DFT results

As measured, MgO (Fm-3m) has a volume of 9.34 Å³/atom (diffraction). According to SevenNet-0 (machine-learned potential), MgO (space group Cm) has a volume of 12 Å³/atom.
At the PET-OMAD-S (machine-learned potential) level, Na2LaSbS4 (space group P2/m) shows a volume of 24 Å³/atom.